Crystal & Symmetry & Case & Functional & Remark & V/N [Å^3/atom] & measured \\
\hline
chromium niobium nitride (CrNbN2) & R-3m & under 10 GPa pressure & SevenNet-l3i5 (machine-learned potential) & - & 9 & - \\
SrAg2Ga intermetallic & R-3m & - & PET-OMat-S (machine-learned potential) & - & 25 & - \\
SiGe & P3m1 & uniaxial strain ∥ [1-100]: -1% & PET-OMAD-S (machine-learned potential) & - & 21 & - \\
In3AlSb2As2 & C2 & +0.8% biaxial strain in the (100) plane & DFT (PBEsol) & - & 30 & - \\
ZrHfSrBaO6 & F-43m & - & DFT (PBEsol) & - & 14 & - \\
tantalum niobium oxide (TaNbO5) & P2/m & (001) in-plane biaxial strain of +2.4% & r2SCAN meta-GGA & - & 18 & - \\
Al2In2NAs3 & R3m & - & PET-OMat-S (machine-learned potential) & - & 23 & - \\
Zn3Cs2N2Se & P6/mmm & - & DFT-LDA & - & 27 & - \\
NbTaSb2O10 & Pm & - & DFT (PBEsol) & - & 14 & - \\
RuIr & P-6m2 & -2% biaxial strain in the (0001) plane & r²SCAN+rVV10 & - & 13 & - \\
SbB2As3 & P-6m2 & - & PBE+D3(BJ) & - & 21 & - \\
In8P3As2Sb3 & Pm & (100) in-plane biaxial strain of -1.5% & SevenNet-0 (machine-learned potential) & - & 30 & - \\
LaThW2B8 & Amm2 & +0.75% biaxial strain in the (001) plane & DFT (PBEsol) & - & 11 & - \\
indium scandium nitride (In3ScN4) & P3m1 & - & DFT-LDA & - & 15 & - \\
CaGa2As2 & R-3m & +1% uniaxial strain along [11-20] & PET-OMAD-S (machine-learned potential) & - & 23 & - \\
MnFeNi6 intermetallic & P4/mmm & (110) in-plane biaxial strain of -0.75% & PET-OMat-S (machine-learned potential) & - & 11 & - \\
molybdenum carbide (Mo3C2) & P63/mmc & - & DFT (PBEsol) & - & 12 & - \\
PtPdAuCd intermetallic & P2/m & (001) in-plane biaxial strain of +3% & DFT (PBEsol) & - & 17 & - \\
Pd2HgSe3 & P-3m1 & - & DFT (PBE) & - & 22 & - \\
Li3Ag intermetallic & Fm-3m & - & MACE-MPA-0 (machine-learned potential) & - & 17 & - \\
Nb4AsP3 & Cm & - & MACE-MPA-0 (machine-learned potential) & - & 16 & - \\
TiZn2 intermetallic & P63/mmc & uniaxial strain ∥ [11-20]: -0.5% & DFT (PBE) & - & 15 & unstrained TiZn2 (P63/mmc): volume = 15.19 Å³/atom (diffraction) \\
GeSi3 & P-4m2 & +1.5% biaxial strain in the (100) plane & DFT (PBEsol) & - & 21 & - \\
3R-MoSSe & R3m & - & GFN1-xTB (tight binding) & doubtful: it relaxed to a cell whose proportions differ from the given one's by over 8% & 19 & - \\
tungsten molybdenum telluride (WMoTe4) & P-3m1 & - & rev-vdW-DF2 & - & 25 & - \\
2H-aluminum nitride & - & (0001) in-plane biaxial strain of -2.4% & AM05 & - & 10 & unstrained AlN (P63mc): volume = 10.43 Å³/atom (diffraction) \\
GeScSbS4 & R3m & - & rev-vdW-DF2 & - & 22 & - \\
CeYAl4 intermetallic & F-43m & - & PET-OMat-S (machine-learned potential) & - & 21 & - \\
HfGe2SiO8 & Cmmm & - & DFT (PBEsol) & - & 10 & - \\
Nb2ZrCN2 & Immm & - & MACE-MPA-0 (machine-learned potential) & - & 12 & - \\
manganese copper antimonide (MnCu7Sb4) & Amm2 & - & DFT (PBE) & - & 17 & - \\
GeV4C4Sn & P3m1 & - & r2SCAN meta-GGA & - & 13 & - \\